PBE gives rhombohedral Ga2NAs (R3m) (applied [11-20]–[0001] shear of +0.75%) a mean nearest-neighbour distance of 2.115 Å, a shortest As–neighbor distance in the first coordination shell of 2.366 Å and a longest As–X distance (X = first-shell neighbor) of 2.485 Å. r²SCAN gives orthorhombic InI (Cmcm) (+1.6% uniaxial deformation along [010]) an electron effective mass m* of 0.25 m_0. MACE-MPA-0 (machine-learned potential) gives tetragonal AlPO4 (I-4) (remark: without LO-TO splitting) a highest-frequency Γ mode without LO–TO splitting of 1085 cm-1. LDA gives tetragonal La2Mn3AuSi4 (P-4m2) ((001) in-plane biaxial strain of +1%) a calculated VBM–CBM gap of 0.00 eV. LDA predicts that In2SeS (R3m) (+1.5% uniaxial strain along [0001]) has a cell volume per atom of 26.4 Å^3/atom. r²SCAN predicts that cubic Ti (Im-3m) has a Debye characteristic temperature from elastic data of 215.1 K. In the lab, Ti (P63/mmc) shows a Debye temperature of 420 K (compiled low-temperature limit). MACE-MPA-0 (machine-learned potential) gives cubic MnPtNiGa (F-43m) a lowest zone-centre optic mode frequency (negative when imaginary) of 121.4 cm-1. r²SCAN+D3(BJ) predicts that BaPO2I (Cmcm) has a cell volume per atom of 22.6 Å^3/atom. GLLB-SC gives orthorhombic Sb2O3 (Fdd2) (in the Au2O3 lattice) an electron effective mass m* of 0.31 m_0. PBE gives B2NP (Cm) an electron effective mass m* of 0.47 m_0. GW (G₀W₀@PBE) predicts that cubic K2TaSbO6 (Fm-3m) has a calculated VBM–CBM gap of 4.48 eV. PET-MAD-S 1.6 (machine-learned potential) gives monoclinic NiCu4 (C2/m) ((100) in-plane biaxial strain of +1%) a cell volume per atom of 11.3 Å^3/atom. PBE+SOC gives wurtzite InN (P63mc) a bulk modulus K of 110 GPa. In the lab, InN (P63mc) shows a bulk modulus of 140 GPa (wurtzite, 300 K, adiabatic, derived from measured elastic constants). PBE gives orthorhombic MnCoB4 (Pmm2) ((001) in-plane biaxial strain of +2.4%) an electronic DOS in a window of about ±0.2 eV centered on the Fermi energy of 0.267 states/eV per atom. LDA gives LiNiSi2 (Cmcm) a cell volume per atom of 13.3 Å^3/atom. PBE+D3 gives trigonal Sn3S5Se (P3m1) (+2% strain along [11-20], no Poisson relaxation) an electron effective mass m* of 0.41 m_0. HSE06 predicts that trigonal In3Ga2AlAs6 (P3m1) has a calculated minimum direct band gap of 0.791 eV. PBEsol gives orthorhombic Al3PAs2 (Imm2) a static dielectric constant of 11.2. PBEsol gives tetragonal BaSrHf2O6 (I-42m) ((110) in-plane biaxial strain of +2%) a strain energy of 12.70 meV/atom and a ⟨σ∥⟩ (tension positive) of 7.007 GPa. LDA predicts that Pb3P2As4Cl4 (P3m1) has an electronic DOS in a window of about ±0.4 eV centered on the Fermi energy of 0.209 states/eV per atom. PBE gives cubic Cs2AgScCl6 (Fm-3m) a calculated minimum direct band gap of 3.345 eV. PET-MAD-S 1.6 (machine-learned potential) gives CdZnW2O8 (P2) (+1.2% uniaxial strain along [100]) a strain energy of 0.687 meV/atom and a σ (uniaxial, tension positive) of 1.594 GPa. TPSS predicts that rhombohedral InGaN2 (R3m) (remark: doubtful: the gap is so narrow that the bands may be crossed or inverted) has a calculated VBM–CBM gap of 0.14 eV. In the lab, In0.5Ga0.5N (alloy, wurtzite, P63mc) shows a band gap of 1.75 eV (film, 295 K, optical absorption). PBEsol predicts that rhombohedral BaAg2Pb (R-3m) (-3% uniaxial deformation along [0001]) has a ⟨ε⊥⟩ of 0.497 %. PBE predicts that SiGeO4 (P21/c) (+2.25% biaxial strain in the (001) plane, other dimensions held) has an orientationally averaged effective hole mass (harmonic average) of 1.402 m_0, a strain energy of 12.82 meV/atom and a ⟨σ∥⟩ (tension positive) of 10.17 GPa. PBEsol gives orthorhombic TaTi3Si4 (Pmmm) (-0.8% uniaxial deformation along [100]) a lattice parameter a of 3.526 Å, a lattice parameter b of 4.321 Å, a cell length c of 7.584 Å, a density of 6.279 g/cm^3, a mean nearest-neighbour distance of 2.581 Å and a shortest Ti–neighbor distance in the first coordination shell of 2.562 Å. PET-MAD-S 1.6 (machine-learned potential) predicts that Pb5S2Te3 (I4/mmm) has a heat of formation of -0.55 eV atom⁻¹. TASK gives trigonal Mo2SeTe3 (P3m1) ((0001) in-plane biaxial strain of +1%) a calculated VBM–CBM gap of 0.58 eV. MACE-MPA-0 (machine-learned potential) gives orthorhombic TaNb4N5 (Amm2) ((010) in-plane biaxial strain of +1.6%) a strain energy of 12.72 meV/atom and a ⟨σ∥⟩ (tension positive) of 11.38 GPa. PET-OMat-S (machine-learned potential) gives SnTe (Fm-3m) (on the lattice of GeTe) an isotropic shear modulus μ (Hill approximation) of 22.28 GPa, an isotropic Young's modulus in the Voigt–Reuss–Hill (VRH) scheme of 61.60 GPa, a second-order elastic constant C11 of 224.6 GPa, a second-order elastic constant C12 of 18.45 GPa, a second-order elastic constant C44 of 1.48 GPa and a Poisson's ratio (Hill) of 0.382. As measured, unstrained SnTe (Fm-3m) has a shear modulus of 19.7 GPa (ultrasonic pulse echo), a Young's modulus of 51.2 GPa (ultrasonic pulse echo), a C11 of 112.5 GPa (298 K), a C12 of 7.5 GPa (298 K), a C44 of 11.72 GPa (298 K) and a Poisson's ratio of 0.267 (isotropic average of measured elastic constants). PBEsol gives Pt2CuAl (P4/mmm) (+1.5% uniaxial strain along [110]) an electronic DOS in a window of about ±0.2 eV centered on the Fermi energy of 0.180 states/eV per atom, a ⟨vF⟩ of 6.236 10⁵ m/s, a strain energy of 2.176 meV/atom and a σ (uniaxial, tension positive) of 3.418 GPa. PBEsol predicts that monoclinic Sn3GeSi2N8 (Pm) ((001) in-plane biaxial strain of +1%) has an electron effective mass m* of 0.24 m_0.